DFT results

* Sc₆Pd₃LiAg₂ (Immm): hybrid DFT (HSE06) density of states within about 0.4 eV of the Fermi level 0.549 states/eV per atom, energy of mixing from Sc2PdAg and Sc2PdLi in the Fm-3m structure -1.690 meV/atom
* Si₅C (P6̄m2), uniaxial ε_[11̄00] = -3%, ε⊥ = 0: DFT (r2SCAN) density of states within about 0.4 eV of the Fermi level 0.117 states/eV per atom, energy relative to the unstrained cell 8.607 meV/atom, uniaxial stress, positive in tension -5.685 GPa
* BaSrZnCd₃Al₂Si₂ (P1): optB88-vdW density of states within about 0.4 eV of the Fermi level 0.283 states/eV per atom
* Sr₃Ca₃CoCu₂Al₃ (Cm), at a pressure of 1 GPa: DFT-PBEsol density of states within about 0.4 eV of the Fermi level 0.870 states/eV per atom
* ReSn₄ (Fmmm), with the lattice vectors of MnSn₄: hybrid DFT (HSE06) density of states within about 0.4 eV of the Fermi level 0.262 states/eV per atom, highest zone-centre vibration of the computed cell 182.5 cm⁻¹
* Y₃PdAg₂ (P4/mmm): DFT (r2SCAN) density of states within about 0.4 eV of the Fermi level 0.669 states/eV per atom
* MnGa₄ (Im3̄m), (001) plane strained biaxially by -1%: HISS density of states within about 0.4 eV of the Fermi level 0.253 states/eV per atom, largest spin moment on one atom 3.305 μB, energy relative to the unstrained cell 1.160 meV/atom, mean in-plane stress, positive in tension -1.201 GPa; vs experiment: unstrained MnGa4 (cubic PtHg4 type, Im-3m): ordered moment = 0.8 μB (for Mn, 1.5 K, neutron powder diffraction)
* CuS (P4₂/mmc): DFT (r2SCAN) density of states within about 0.4 eV of the Fermi level 0.400 states/eV per atom, highest zone-centre vibration of the computed cell 344.1 cm⁻¹
* Ti₃Zn₂Al (P2/m): hybrid DFT (HSE06) density of states within about 0.4 eV of the Fermi level 0.587 states/eV per atom
* NbWSi (Pnma): SG4 density of states within about 0.4 eV of the Fermi level 0.608 states/eV per atom
* Y₁₀BC (C2/m): hybrid DFT (HSE06) density of states within about 0.4 eV of the Fermi level 1.042 states/eV per atom
* Ti₄Nb₄Se₃S (I4mm): r2SCAN+SOC density of states within about 0.4 eV of the Fermi level 0.600 states/eV per atom
* ScPt₂Pd (P4/mmm): DFT (LDA) density of states within about 0.4 eV of the Fermi level 0.704 states/eV per atom
* Fe8Ga2AlZn (P-1): DFT-PBEsol density of states within about 0.4 eV of the Fermi level 0.549 states/eV per atom, spin polarisation near the Fermi level -7.69 %, shear modulus (Hill average) 70.41 GPa, Young's modulus (Hill average) 186.6 GPa, highest zone-centre vibration of the computed cell 365.9 cm⁻¹, largest spin moment on one atom 2.268 μB
* Ti₈PbGe₃ (Imm2): DFT-PBEsol density of states within about 0.4 eV of the Fermi level 0.849 states/eV per atom
* Ta₆AgAu₃ (Amm2): DFT-PBEsol density of states within about 0.4 eV of the Fermi level 0.588 states/eV per atom, shear modulus (Hill average) 75.15 GPa, Young's modulus (Hill average) 201.3 GPa, highest zone-centre vibration of the computed cell 182.8 cm⁻¹, energy of mixing from Ta3Au2 and Ta3Ag2 in the I4/mmm structure -4.518 meV/atom, Poisson's ratio (Hill average) 0.339
* Fe2CoNiPd4P4 (I-42m): DFT-PBEsol density of states within about 0.4 eV of the Fermi level 0.399 states/eV per atom
* La4Pt2Cu3Ag3 (Fmm2): DFT (r2SCAN) density of states within about 0.4 eV of the Fermi level 0.621 states/eV per atom, highest zone-centre vibration of the computed cell 208.9 cm⁻¹
* HfTiSnPtSe₈ (P2/m): HSE06+D3(BJ) density of states within about 0.4 eV of the Fermi level 0.138 states/eV per atom
* LiCa₂Mg₃Au₆ (Cmmm): DFT (r2SCAN) density of states within about 0.4 eV of the Fermi level 0.327 states/eV per atom, highest zone-centre vibration of the computed cell 273.9 cm⁻¹
* La₆As₂SbBi₃ (C2/m), at a pressure of 6 GPa: hybrid DFT (HSE06) density of states within about 0.4 eV of the Fermi level 0.121 states/eV per atom
* Ca₂HfZrP₄ (P2/m): DFT (r2SCAN) density of states within about 0.4 eV of the Fermi level 0.123 states/eV per atom, highest zone-centre vibration of the computed cell 335.4 cm⁻¹
* In₂Ga₂N₃Sb (Pm): SOGGA11 density of states within about 0.4 eV of the Fermi level 0.168 states/eV per atom
* ZnZr₃O (Pm3̄m): BEEF-vdW density of states within about 0.4 eV of the Fermi level 0.967 states/eV per atom, highest zone-centre vibration of the computed cell 497.1 cm⁻¹
* IrCo₂Al₃ (P4/mmm): DFT (LDA) density of states within about 0.4 eV of the Fermi level 0.420 states/eV per atom, largest spin moment on one atom 0.001 μB
* TaNb₂Mo₂Rh (I4mm), at a pressure of 8 GPa: r2SCAN+SOC density of states within about 0.4 eV of the Fermi level 0.626 states/eV per atom
* Ag₈BC₃ (Pm3̄m): DFT (r2SCAN) density of states within about 0.4 eV of the Fermi level 0.488 states/eV per atom
* Zr₃NbTi₄Ge₄ (Amm2): DFT (r2SCAN) density of states within about 0.4 eV of the Fermi level 0.812 states/eV per atom, highest zone-centre vibration of the computed cell 335.7 cm⁻¹, energy of mixing from NbTiGe and ZrTiGe in the I4/mmm structure -0.743 meV/atom
* TiCrSn₂O₈ (Immm): DFT-PBEsol density of states within about 0.4 eV of the Fermi level 0.233 states/eV per atom, spin polarisation near the Fermi level 99.95 %, shear modulus (Hill average) 98.13 GPa, Young's modulus (Hill average) 255.6 GPa, largest spin moment on one atom 1.774 μB, Poisson's ratio (Hill average) 0.302
* NiAs-type TiS: r2SCAN+rVV10 density of states within about 0.4 eV of the Fermi level 0.582 states/eV per atom
* Ti₆Al₃CN₂ (C2/m): AM05 density of states within about 0.4 eV of the Fermi level 0.475 states/eV per atom
* MgMo₂O₄ (Fd3̄m): DFT-PBEsol density of states within about 0.4 eV of the Fermi level 0.474 states/eV per atom